Computed values

According to DFT (r2SCAN), cubic ScGe2TaO6 (Fm-3m) has a calculated band gap of 1.94 eV.
At the DFT (PBE) level, orthorhombic SnCuAg2 (Pmm2) (+1% biaxial strain in the (001) plane) shows an energy relative to the unstrained cell of 1.086 meV/atom and a mean in-plane stress, positive in tension of 1.041 GPa.
According to MACE-MPA-0 (machine-learned potential), tetragonal ZrHf3Ba4O10S2 (P4mm) (+1% biaxial strain in the (001) plane) has an energy relative to the unstrained cell of 2.925 meV/atom and a mean in-plane stress, positive in tension of 2.742 GPa.
Measurements on AlIn3P4 (alloy, P63mc) find a band gap of 2.05 eV (nanostructure, 300 K, cathodoluminescence). According to PBE0@PBE, cubic AlIn3P4 (P-43m) (+1.2% biaxial strain in the (001) plane) has a calculated band gap of 2.39 eV.
At the DFT (PBEsol) level, monoclinic Ni2PdIrSi2Ge2 (Pm) (+0.75% biaxial strain in the (001) plane) shows a lattice constant a of 5.367 Å, a lattice constant b of 3.483 Å, a lattice constant c of 5.943 Å, a density of 9.228 g/cm³, a mean distance to the nearest neighbour of 2.353 Å and a shortest distance from Si to its first shell of neighbours of 2.293 Å.
At the PBE+U level, orthorhombic MoEuC4 (Pbam) shows an energy of formation of 0.48 eV per atom.
According to DFT (PBEsol), tetragonal Ru2K3OBr10 (I4/mmm) has a density of 4.060 g/cm³, a mean distance to the nearest neighbour of 2.539 Å, a lattice constant a of 7.241 Å, a lattice constant c of 17.70 Å and a mean distance from the Ru site to its first shell of neighbours of 1.780 Å.
At the DFT (PBE) level, rhombohedral NiFe5O8 (R-3m) (remark: not the ground state) shows a volume of 10.7 Å³ per atom.
According to LAK, In3AlP3Sb (Amm2) has a calculated band gap of 0.00 eV.
According to PET-OMAD-S (machine-learned potential), ZrTiN2 (P-6m2) (+1.5% biaxial strain in the (0001) plane) has a volume of 10.8 Å³ per atom.
At the DFT (PBEsol) level, hexagonal Pb2Mo (P6_222) shows a density of 13.12 g/cm³, a mean distance to the nearest neighbour of 2.959 Å, a lattice constant a of 5.438 Å, a lattice constant c of 7.567 Å and a mean distance from the Pb site to its 10 nearest neighbours of 3.075 Å.
At the DFT (PBE) level, orthorhombic TiHfSr2O6 (Amm2) (-3% biaxial strain in the (100) plane) shows an energy relative to the unstrained cell of 20.83 meV/atom and a mean in-plane stress, positive in tension of -8.991 GPa.
According to DFT (PBE), L10 CuNi (P4/mmm) (remark: without LO-TO splitting) has a top optical phonon of 271 cm⁻¹.
As measured, AlSb (F-43m) has a volume of 28.86 Å³/atom (diffraction). At the PW91 level, AlSb shows a volume of 30.5 Å³ per atom.
At the DFT (r2SCAN) level, tetragonal WMoO5 (I4mm) (at 3 GPa) shows a volume of 17.2 Å³ per atom.
At the PET-OMat-S (machine-learned potential) level, cubic MnRu (Pm-3m) (remark: without LO-TO splitting) shows a top optical phonon of 221 cm⁻¹.
At the DFT (PBE) level, monoclinic PtCo2Fe (Cm) (-0.75% uniaxial strain along [001]) shows a net moment of 1.61 μB per atom.
According to DFT-LDA, trigonal AlSc2N3 (P-3m1) has an elastic constant C33 of 504.8 GPa, an elastic constant C44 of 156.7 GPa, a Poisson's ratio (Hill average) of 0.218, a longitudinal speed of sound in a polycrystal of 10.24 km/s, a transverse speed of sound in a polycrystal of 6.154 km/s and an elastic Debye temperature of 940.6 K.
According to DFT (PBE), tetragonal CdZn4SeTe4 (P4mm) has an energy of formation of 0.00 eV per atom.
Experiment gives unstrained Si (Fd-3m) a volume of 20.02 Å³/atom (300 K, diffraction). At the PET-OMat-S (machine-learned potential) level, hexagonal diamond Si (+1% uniaxial strain along [1-100]) shows a volume of 20.5 Å³ per atom.
At the PET-OMat-S (machine-learned potential) level, L12 Tl3La (Pm-3m) shows a shear modulus (Hill average) of 18.69 GPa, a Young's modulus (Hill average) of 49.01 GPa, an elastic constant C11 of 60.75 GPa, an elastic constant C12 of 34.57 GPa and an elastic constant C44 of 23.72 GPa.
At the PET-OMAD-S (machine-learned potential) level, tetragonal TaMoN2 (P4/mmm) shows a shear modulus (Hill average) of 93.83 GPa, a Young's modulus (Hill average) of 257.1 GPa, an elastic constant C11 of 453.6 GPa, an elastic constant C12 of 361.9 GPa, an elastic constant C13 of 175.8 GPa and an elastic constant C33 of 640.3 GPa.
At the DFT (PBE) level, WTiCAl (R3m) shows a lattice constant a of 3.029 Å, a lattice constant c of 20.75 Å, a density of 8.180 g/cm³ and a mean distance to the nearest neighbour of 2.282 Å.
At the DFT (PBEsol) level, hexagonal RhRu3 (P-6m2) shows an elastic constant C13 of 186.7 GPa, an elastic constant C33 of 656.9 GPa, an elastic constant C44 of 159.8 GPa, a Poisson's ratio (Hill average) of 0.264, a longitudinal speed of sound in a polycrystal of 6.848 km/s and a transverse speed of sound in a polycrystal of 3.878 km/s.